WMoS4 in Pmmn, two-dimensional structure, 2-layer slab by HSE06@PBE => theoretical smallest direct gap 2.199 eV [lab value: bulk Mo0.5W0.5S2 (alloy, 2H, P63/mmc): smallest direct gap 1.94 eV (80 K, reflectance spectroscopy)]
rock-salt NaF in Fm-3m by SCAN => theoretical smallest direct gap 7.040 eV [lab value: band gap 11.5 eV]
ScGe2SbSe5 in P3m1 by DFT (LDA) => theoretical smallest direct gap 0.634 eV
(010)-oriented GaAl2P2As surface in Imm2, thickness t = 9.8 Å by HSE06@PBE => theoretical smallest direct gap 1.880 eV
(11-20)-oriented Al2AsSb surface in R3m, thickness t = 12.6 Å by DFT (PBE) => theoretical smallest direct gap 1.212 eV
Ge3C in P3m1, (11-20) surface, 7.1 Å film by DFT (r2SCAN) (remark: doubtful: the gap is so narrow that the bands may be crossed or inverted) => theoretical smallest direct gap 0.522 eV
(010)-oriented AlGa2B3N6 surface in Cm, thickness t = 12.9 Å by SCAN (remark: doubtful: the cells may differ in a second way, such as a distortion that only some of them made, so their differences needn't come from the stated change) => theoretical smallest direct gap 2.061 eV
Hf2TiSnS8 in Pm, two-dimensional structure, thickness 1 layer by HSE03 => theoretical smallest direct gap 1.564 eV
(11-20)-oriented SnSiC2 surface in P6_3mc, thickness t = 5.0 Å by PBE0@PBE (remark: doubtful: the step to a band edge, which was taken from another method's bands, may not hold here) => theoretical smallest direct gap 1.525 eV
Na2S in Pnma, (001) surface, 4.2 Å film by RPBE => theoretical smallest direct gap 1.541 eV
(010)-oriented beta-NaFeO2-type LiInSe2 surface, thickness t = 12.6 Å by PBEsol+D3(BJ) => theoretical smallest direct gap 1.821 eV [lab value: bulk LiInSe2 (Pna21): band gap 2.8 eV (295 K, optical absorption)]
LiAlBr4 in Cmmm, (100) surface, 16.8 Å film by PW91 => theoretical smallest direct gap 0.826 eV
tetradymite-type Sb2SeTe2 in R-3m, sheet, 3 layers by r2SCAN+D4 => theoretical smallest direct gap 0.356 eV [lab value: bulk Sb2SeTe2 (R-3m): band gap 0.34 eV (296 K, optical transmission)]
Mg2ZnO3 in P-3m1 by HSE06@PBE => theoretical smallest direct gap 5.392 eV
(11-20)-oriented InBPSb surface in P3m1, thickness t = 7.8 Å by PBE0@PBE => theoretical smallest direct gap 2.202 eV
HfZrS4 in P2/m by PBE0+D3(BJ) => theoretical smallest direct gap 2.346 eV
Mg3SSeTe in P3m1 by optB88-vdW => theoretical smallest direct gap 1.587 eV
CsPbBr3 in I4/mcm by PBE+D3 => theoretical smallest direct gap 1.741 eV
Hf3Se5S in P31m, two-dimensional structure, thickness 1 layer by rSCAN => theoretical smallest direct gap 1.857 eV
SO6I2 in C2/c by HSE06@PBE => theoretical smallest direct gap 3.114 eV
alpha-LiGaO2 in R-3m by DFT (LDA) => theoretical smallest direct gap 4.644 eV [lab value: LiGaO2 (Pna21): band gap 5.6 eV (powder, optical band gap)]
Ge2STe in Cm by HSE06@PBE => theoretical smallest direct gap 1.068 eV
2H-GaAs by HSE06@PBE => theoretical smallest direct gap 1.390 eV [lab value: GaAs (F-43m): band gap 1.35 eV (direct)]
GeSiO4 in Cmmm by HSE06@PBE => theoretical smallest direct gap 4.896 eV
ZrSnS4 in C2/m, two-dimensional structure, 3-layer slab by r2SCAN+rVV10 => theoretical smallest direct gap 1.141 eV
Li3Sb in Fm-3m, (110) surface, 11.5 Å film by HSE06@PBE => theoretical smallest direct gap 1.397 eV [lab value: Li3Sb (Fm-3m): smallest direct gap 3.1 eV (film, optical)]
(001)-oriented B1 ZnO surface, thickness t = 10.8 Å by HSE06@PBE => theoretical smallest direct gap 3.440 eV [lab value: bulk ZnO (hexagonal, P63mc): band gap 3.3 eV]
(11-20)-oriented CuPt-ordered In2SbAs surface, thickness t = 9.1 Å by DFT (PBE) => theoretical smallest direct gap 0.667 eV [lab value: InAs0.50Sb0.50 (alloy, zinc blende, F-43m): band gap 0.11 eV (film, 5 K, magneto-infrared transmission)]
BeZnO2 in I-42d by HSE06@PBE => theoretical smallest direct gap 4.467 eV
hexagonal La2O3 in P-3m1 by HSE06@PBE => theoretical smallest direct gap 5.826 eV [lab value: La2O3 (C-form, Ia-3): optical gap 5.6 eV (film, onset of strong absorption, UV absorption edge)]
(11-20)-oriented Ga2Al3As5 surface in Cm, thickness t = 6.0 Å by DFT (LDA) => theoretical smallest direct gap 0.453 eV
H3OF in Pnma by HSE06@PBE => theoretical smallest direct gap 9.044 eV